* SbTe4 (P4/mcc, #124), ε_biax = +2.4% in the (001) plane, all other strains zero: DFT-PBEsol mean distance to the nearest neighbour 2.935 Å, shortest distance from Sb to its first shell of neighbours 3.231 Å, longest distance from Sb to its first shell of neighbours 3.231 Å
* Suzuki-type MnNa6Cl8, +1.5% uniaxial strain parallel to [110]: MACE-MPA-0 (machine-learned potential) volume 25 Å³/atom; vs lab value: unstrained MnNa6Cl8 (Fm-3m): volume 23.59 Å³/atom (diffraction)
* VWO4 (Cmmm, #65): BLYP computed band gap 0.0 eV
* WMoSSe3 (P3m1), +1.5% biaxial strain in the (0001) plane: PBE+D3(BJ) computed band gap 0.5 eV
* MgCd2Se3 (I-4m2, #119): DFT-PBE energy of formation -0.8 eV/atom
* Nb2TaSe6, atomically thin sheet: DFT-PBE density of states within about 0.2 eV of the Fermi level 0.643 states/eV per atom
* ordered GaP0.4As0.6 (R3m, #160), (0001) biaxial strain, ε = -3%: DFT-PBE mean electron mass 0.05 m_e
* 2H-Si0.5Ge0.5: DFT-PBE volume 22 Å³/atom
* HfZrO4 (P-4m2), -1% biaxial strain in the (001) plane: DFT-PBEsol (remark: without LO-TO splitting) top optical phonon 677 cm-1
* InPd (Pm-3m, #221): DFT-PBEsol energy of formation -0.5 eV/atom; vs lab value: formation enthalpy -122.8 kJ/mol (powder, 320 K, liquid-tin solution calorimetry)
* Sn2CS2 (I4/mmm, #139): DFT (LDA) energy of formation 0.5 eV/atom
* W5Ta3 (Pmmm, #47): DFT-PBEsol volume 16 Å³/atom
* AlGa2PAs2 (P3m1, #156), +2.4% uniaxial strain parallel to [0001]: DFT-PBE energy relative to the unstrained cell 5.176 meV/atom, uniaxial stress, positive in tension 3.030 GPa
* α-cristobalite SiO2 (P41212, #92): BKS (force field) energy relative to the I-4m2 structure -232.7 meV/atom
* AuBr, atomically thin sheet, uniaxially strained in-plane by +6%, normal to a shortest lattice vector: DFT-PBEsol ionization energy 5.3 eV
* Na2Mn3RuO8 (P63mc): PBE+U lattice constant a 6.180 Å, lattice constant c 10.03 Å